Simulation summary

Sr2YTaO6 (strontium yttrium tantalate) in No. 14, pressure: 8 GPa / DFT-PBEsol / volume: 13.3 Å³/atom; vs experiment: Sr2YTaO6 (P21/c) at ambient pressure: volume 14.04 Å³/atom (293 K, diffraction)
Hf4NbC4 in No. 87 / DFT (r2SCAN) / calculated band gap: 0.00 eV
RbBe4As2P in No. 12 / hybrid DFT (HSE06) / calculated band gap: 0.65 eV
TiZnAl in No. 194 / DFT (r2SCAN) / bulk modulus: 119 GPa
HfTi2SiC4 in P3m1 / DFT (r2SCAN) / volume: 13.0 Å³/atom
TaSn2 in No. 181 / vdW-DF2 (remark: doubtful: it includes the strain energy of another functional's geometry) / energy of formation: 0.57 eV/atom
ScTa2Ga4 in No. 139 / MS-PBEl / density of states within about 0.2 eV of the Fermi level: 0.372 states/eV per atom
TiSnSSe3, isolated sheet / DFT (r2SCAN) / lattice constant a: 3.648 Å / lattice constant b: 6.508 Å / mean distance to the nearest neighbour: 2.557 Å / height between the outermost atoms: 3.120 Å
W4AlGeC2 in No. 187 / DFT-PBEsol / elastic constant C33: 376.4 GPa / elastic constant C44: 113.0 GPa / Poisson's ratio (Hill average): 0.312 / longitudinal speed of sound in a polycrystal: 5.149 km/s / transverse speed of sound in a polycrystal: 2.693 km/s / elastic Debye temperature: 380.1 K
SrSnZr2O6 in R3, at 8 GPa / DFT-PBEsol / volume: 13.3 Å³/atom
GdNiSi in No. 109 / SevenNet-0 (machine-learned potential) / bulk modulus: 98 GPa
γ′-trinickel aluminide in No. 221, under biaxial strain of -2% in the (001) plane / PET-OMat-S (machine-learned potential) / volume: 11.1 Å³/atom